PBEsol run on TiCu2 in Cmcm, (001) surface, 4.4 Å film finished: vacuum work function = 4.6 eV
LDA run on monoclinic Bi2Pd, (001) surface, 11.2 Å thick film finished: vacuum work function = 4.4 eV
PBEsol run on CrSb2 in Pnnm, (010) surface, 6.9 Å film (remark: not the ground state) finished: vacuum work function = 4.6 eV
RPBE run on TaWGe2Si2, (100) film, about 8 Å thick (on the ordered crystal's own axes) finished: vacuum work function = 4.2 eV
PBEsol run on orthorhombic ordered Zr0.5Ti0.5Si in Pmc21, (010) surface, 15.4 Å thick film finished: vacuum work function = 3.8 eV
PBEsol run on ordered Hf0.5Zr0.5NCl, neutral hafnium vacancy in a sheet, supercell of 24 atoms (remark: doubtful) finished: vacuum work function = 6.6 eV
PBEsol run on rhombohedral dibarium nitride in R-3m, (11-20) surface, 8.1 Å thick film finished: vacuum work function = 0.3 eV
LDA run on tetragonal CaPd2As2 in I4/mmm, (100) surface, 8.6 Å thick film finished: vacuum work function = 4.2 eV
PW91 run on orthorhombic Au2Ag in Immm, (010) surface, 8.2 Å thick film finished: vacuum work function = 4.7 eV
PBE run on tetragonal WNbSi4 in I41/amd, (001) surface, 4.0 Å thick film finished: vacuum work function = 4.4 eV
PBE run on hcp cadmium, (10-11) surface, 11.9 Å thick film (remark: doubtful: the cells may differ in a second way, such as a distortion that only some of them made, so their differences needn't come from the stated change) finished: vacuum work function = 3.9 eV [measured: Cd (P63/mmc): work function 4.22 eV (relatively uncertain, contact potential difference)]
PBEsol run on PtCuAl4 in R-3m, (11-20) surface, 8.2 Å film finished: vacuum work function = 4.5 eV
PBEsol run on hcp magnesium in P63/mmc, (0001) surface, 10.3 Å thick film finished: vacuum work function = 3.8 eV [measured: work function 3.84 eV (hcp, (0001) face)]
LDA run on fcc indium, (110) surface, 10.1 Å thick film finished: vacuum work function = 4.1 eV [measured: In (I4/mmm): work function 4.12 eV]
PBEsol run on Li2AuSn in F-43m, (110) surface, 9.1 Å film finished: vacuum work function = 4.1 eV
PBE run on tetragonal CeCu2Ge2 in I4/mmm, (100) surface, 4.2 Å thick film finished: vacuum work function = 4.0 eV